Al3BP3As in Pmm2, -1.5% biaxial strain in the (001) plane
functional: r²SCAN
cell parameter a: 3.655 Å
cell parameter along the b axis: 7.408 Å
lattice constant c: 5.404 Å
D_calc: 2.946 g cm⁻³
⟨dNN⟩: 2.200 Å
minimum distance from As to its nearest neighbors: 2.385 Å

NaLiCdO2 in C2/m, monoclinic
functional: HSE
cell parameter a: 11.57 Å
cell parameter along the b axis: 3.395 Å
lattice constant c: 6.705 Å
D_calc: 4.441 g cm⁻³
⟨dNN⟩: 2.055 Å
∠(a, c) of the conventional cell: 98.25 °

Sc2In2AlN5 in R-3m, rhombohedral, at 3 GPa
functional: r²SCAN
cell parameter a: 3.168 Å
lattice constant c: 38.49 Å
D_calc: 6.202 g cm⁻³
⟨dNN⟩: 2.216 Å
minimum distance from In to its nearest neighbors: 2.284 Å
longest center-to-vertex distance in the In coordination polyhedron: 2.288 Å

PdAuIn2 in Immm, orthorhombic
functional: GGA-PBEsol
cell parameter a: 4.686 Å
cell parameter along the b axis: 4.695 Å
lattice constant c: 6.652 Å
D_calc: 12.10 g cm⁻³
⟨dNN⟩: 2.873 Å
average bond length from Au to its 8 closest atoms: 2.875 Å

AlBAs2 in P-4m2, tetragonal, -1% biaxial strain in the (001) plane
functional: r²SCAN
cell parameter a: 3.623 Å
lattice constant c: 5.450 Å
D_calc: 4.355 g cm⁻³
⟨dNN⟩: 2.211 Å
minimum distance from B to its nearest neighbors: 2.150 Å
longest center-to-vertex distance in the B coordination polyhedron: 2.150 Å

γ-GeSi2N4, at 2.5 GPa
functional: r²SCAN
cell parameter a: 7.865 Å
D_calc: 5.046 g cm⁻³
⟨dNN⟩: 1.865 Å
minimum distance from Si to its nearest neighbors: 1.880 Å
longest center-to-vertex distance in the Si coordination polyhedron: 1.880 Å
relative volume change: -0.840 %

Na3AuS2 in R-3c, rhombohedral
functional: r²SCAN
cell parameter a: 7.593 Å
lattice constant c: 16.68 Å
D_calc: 3.947 g cm⁻³
⟨dNN⟩: 2.578 Å
observed: a = 7.623, c = 16.672 Å (single crystal, X-ray diffraction)

chalcopyrite magnesium silicon arsenide
functional: HSE
cell parameter a: 5.920 Å
lattice constant c: 10.69 Å
D_calc: 3.585 g cm⁻³
⟨dNN⟩: 2.424 Å
minimum distance from Mg to its nearest neighbors: 2.621 Å
longest center-to-vertex distance in the Mg coordination polyhedron: 2.621 Å
observed: a = 5.908, c = 10.6 Å

Li3BrICl in Cc, monoclinic, +0.75% biaxial strain in the (100) plane
functional: r²SCAN
cell parameter a: 7.231 Å
cell parameter along the b axis: 12.61 Å
lattice constant c: 7.280 Å
D_calc: 2.799 g cm⁻³
⟨dNN⟩: 2.476 Å
minimum distance from Li to its nearest neighbors: 2.376 Å

3R-silver gallium oxide
functional: r²SCAN
cell parameter a: 2.991 Å
lattice constant c: 18.63 Å
D_calc: 7.232 g cm⁻³
⟨dNN⟩: 2.024 Å
minimum distance from Ag to its nearest neighbors: 2.100 Å
longest center-to-vertex distance in the Ag coordination polyhedron: 2.100 Å
observed: a = 2.989, c = 18.534 Å (3-layer polytype, powder)

Mo2STe3 in P-3m1, trigonal
functional: r²SCAN+rVV10
cell parameter a: 3.444 Å
lattice constant c: 27.58 Å
D_calc: 7.112 g cm⁻³
⟨dNN⟩: 2.623 Å
minimum distance from S to its nearest neighbors: 2.455 Å
longest center-to-vertex distance in the S coordination polyhedron: 2.455 Å

Na2Li2SnO4 in C2/m
functional: r²SCAN
cell parameter a: 10.94 Å
cell parameter along the b axis: 3.186 Å
lattice constant c: 7.719 Å
D_calc: 3.801 g cm⁻³
⟨dNN⟩: 2.037 Å
∠(a, c) of the conventional cell: 128.0 °

BaCaIrAgN in Imma, orthorhombic
functional: r²SCAN
cell parameter a: 7.535 Å
cell parameter along the b axis: 7.617 Å
lattice constant c: 7.804 Å
D_calc: 7.289 g cm⁻³
⟨dNN⟩: 2.511 Å
minimum distance from Ag to its nearest neighbors: 3.314 Å

Cu3Zn in P-6m2, hexagonal
functional: r²SCAN
cell parameter a: 2.576 Å
lattice constant c: 8.325 Å
D_calc: 8.889 g cm⁻³
⟨dNN⟩: 2.538 Å

Al5AsSb4 in R3m, rhombohedral
functional: HSE
cell parameter a: 4.295 Å
lattice constant c: 52.64 Å
D_calc: 4.128 g cm⁻³
⟨dNN⟩: 2.605 Å
minimum distance from As to its nearest neighbors: 2.471 Å
longest center-to-vertex distance in the As coordination polyhedron: 2.580 Å

Fr2Na3Cl5 in C2/m
functional: HSE
cell parameter a: 15.49 Å
cell parameter along the b axis: 4.523 Å
lattice constant c: 11.02 Å
D_calc: 3.618 g cm⁻³
⟨dNN⟩: 2.926 Å
∠(a, c) of the conventional cell: 124.6 °